HSE06 run on BaCaCu8Sb4 (C2/m) finished: density of electronic states g(E) within roughly 0.4 eV on either side of the Fermi level = 0.286 states/eV per atom
HSE12 run on Fe2Pt5Zn (I4/mmm), no spin finished: density of electronic states g(E) within roughly 0.4 eV on either side of the Fermi level = 0.441 states/eV per atom
PBEsol run on H6MnO3F3 (R3m) finished: density of electronic states g(E) within roughly 0.4 eV on either side of the Fermi level = 0.179 states/eV per atom, spin polarisation near the Fermi level = 99.96 %, largest local magnetic moment (spin contribution) = 3.663 Bohr magnetons
LDA run on Ag3Te6BrCl2 (P1) (remark: doubtful: the average over energy may be far from the value at the Fermi level itself, and can even change the other way) finished: density of electronic states g(E) within roughly 0.4 eV on either side of the Fermi level = 0.250 states/eV per atom
SOGGA run on PdAgCuO4 (Imma) finished: density of electronic states g(E) within roughly 0.4 eV on either side of the Fermi level = 0.481 states/eV per atom
r2SCAN run on CuVO3 (Im-3), -3% biaxial strain in the (001) plane finished: density of electronic states g(E) within roughly 0.4 eV on either side of the Fermi level = 0.454 states/eV per atom, average in-plane stress (tensile positive) = -16.17 GPa
LDA+SOC run on Ge8SiC7 (P3m1) finished: density of electronic states g(E) within roughly 0.4 eV on either side of the Fermi level = 0.244 states/eV per atom
BEEF-vdW run on PtNb2S6 (P-1), C2/m order finished: density of electronic states g(E) within roughly 0.4 eV on either side of the Fermi level = 0.446 states/eV per atom
OFR2 run on Hf3Nb2O10 (R-3m) (remark: doubtful: the average over energy may be far from the value at the Fermi level itself, and can even change the other way) finished: density of electronic states g(E) within roughly 0.4 eV on either side of the Fermi level = 0.624 states/eV per atom
r²SCAN+rVV10 run on Ta2Sn3S6Se4 (P3m1) finished: density of electronic states g(E) within roughly 0.4 eV on either side of the Fermi level = 0.268 states/eV per atom
LDA run on TaPt4S7Se3 (P3m1), +4.5% shear strain between [1-100] and [0001] finished: density of electronic states g(E) within roughly 0.4 eV on either side of the Fermi level = 0.221 states/eV per atom
optPBE-vdW run on Cu2In (Pnma) finished: density of electronic states g(E) within roughly 0.4 eV on either side of the Fermi level = 0.267 states/eV per atom
r2SCAN run on Pd2Cu13 (P-1) finished: density of electronic states g(E) within roughly 0.4 eV on either side of the Fermi level = 0.309 states/eV per atom
LAK run on HfNb4Se7Te3 (P3m1) finished: density of electronic states g(E) within roughly 0.4 eV on either side of the Fermi level = 0.485 states/eV per atom
PBEsol run on MgGeAl2In2Te8 (Cm) finished: density of electronic states g(E) within roughly 0.4 eV on either side of the Fermi level = 0.207 states/eV per atom
HSE06 run on ReNb2WSe8 (P-6m2) finished: density of electronic states g(E) within roughly 0.4 eV on either side of the Fermi level = 0.369 states/eV per atom
WC run on PbSn4HgSe6 (P2/m), +1% biaxial strain in the (010) plane finished: density of electronic states g(E) within roughly 0.4 eV on either side of the Fermi level = 0.201 states/eV per atom
PBEsol run on Fe5BGe2 (I4/mcm) finished: density of electronic states g(E) within roughly 0.4 eV on either side of the Fermi level = 0.914 states/eV per atom, spin polarisation near the Fermi level = -53.73 %, largest local magnetic moment (spin contribution) = 2.000 Bohr magnetons
PBEsol run on LuCu6Se8 (Fm-3m) finished: density of electronic states g(E) within roughly 0.4 eV on either side of the Fermi level = 0.325 states/eV per atom, Voigt–Reuss–Hill shear modulus = 11.46 GPa, polycrystalline Young's modulus (Hill) = 32.37 GPa, C11 = 81.81 GPa, C12 = 51.21 GPa, C44 = 9.43 GPa
HSEsol run on NpGa3 (P4/mmm), +2.25% uniaxial strain along [110] (remark: not the ground state) finished: density of electronic states g(E) within roughly 0.4 eV on either side of the Fermi level = 0.343 states/eV per atom, largest local magnetic moment (spin contribution) = 3.512 Bohr magnetons [experiment: unstrained NpGa3 (Pm-3m): ordered moment = 1.5 μB (for Np, Mössbauer spectroscopy)]
PBEsol run on Sc4AsTeSe3 (P1), P1 order finished: density of electronic states g(E) within roughly 0.4 eV on either side of the Fermi level = 0.315 states/eV per atom, relative energy vs. Cm ordering = -5.845 meV/atom
r²SCAN+D3(BJ) run on MoW2S8 (P-3m1) (remark: doubtful: it relaxed to a cell whose proportions differ from the given one's by over 8%) finished: density of electronic states g(E) within roughly 0.4 eV on either side of the Fermi level = 0.460 states/eV per atom
HSE06 run on AgSnBi (F-43m) (remark: doubtful: the k-mesh, or the interpolation on it, may be too coarse) finished: density of electronic states g(E) within roughly 0.4 eV on either side of the Fermi level = 0.405 states/eV per atom
TM run on HfMn3Ga8 (P3m1), at 3 GPa finished: density of electronic states g(E) within roughly 0.4 eV on either side of the Fermi level = 0.453 states/eV per atom, spin polarisation near the Fermi level = -4.94 %, largest local magnetic moment (spin contribution) = 3.581 Bohr magnetons
PBEsol run on AgAu5Sn4Sb4 (P-1), at 1 GPa finished: density of electronic states g(E) within roughly 0.4 eV on either side of the Fermi level = 0.396 states/eV per atom
PBEsol run on Sr4MgZn3Ge4 (Imm2) finished: density of electronic states g(E) within roughly 0.4 eV on either side of the Fermi level = 0.255 states/eV per atom, Voigt–Reuss–Hill shear modulus = 35.76 GPa, polycrystalline Young's modulus (Hill) = 85.37 GPa, νH = 0.194, longitudinal wave speed cL in a polycrystal = 4.388 km s⁻¹, vt (polycrystal) = 2.704 km s⁻¹
r2SCAN run on GaB5P6 (P3m1), +3% biaxial strain in the (10-10) plane, other dimensions held finished: density of electronic states g(E) within roughly 0.4 eV on either side of the Fermi level = 0.059 states/eV per atom, E(ε) − E(0) = 26.36 meV/atom, average in-plane stress (tensile positive) = 10.51 GPa
PBEsol run on NiTi (P31m), -2% uniaxial strain along [0001] finished: density of electronic states g(E) within roughly 0.4 eV on either side of the Fermi level = 1.193 states/eV per atom, largest local magnetic moment (spin contribution) = 0.000 Bohr magnetons, E(ε) − E(0) = 1.619 meV/atom, σ (uniaxial, tension positive) = -1.818 GPa
r²SCAN+rVV10 run on Li14MnCuO9 (P3), +3% biaxial strain in the (0001) plane, other dimensions held (remark: doubtful: the cells may be in different spin or electronic states, so their differences needn't come from the stated change) finished: density of electronic states g(E) within roughly 0.4 eV on either side of the Fermi level = 0.205 states/eV per atom, spin polarisation near the Fermi level = 20.27 %, largest local magnetic moment (spin contribution) = 3.793 Bohr magnetons
optB86b-vdW run on Pt10AlGaAs2 (I4/mmm), on the lattice of Ni10AlGaAs2 finished: density of electronic states g(E) within roughly 0.4 eV on either side of the Fermi level = 0.126 states/eV per atom
r2SCAN run on Ti3HfMn4 (Fmmm), on the lattice of Ti3TaMn4 (remark: doubtful: the average over energy may be far from the value at the Fermi level itself, and can even change the other way) finished: density of electronic states g(E) within roughly 0.4 eV on either side of the Fermi level = 1.268 states/eV per atom
PBEsol+D3(BJ) run on Ag2CdSnSSe3 (Amm2) finished: density of electronic states g(E) within roughly 0.4 eV on either side of the Fermi level = 0.326 states/eV per atom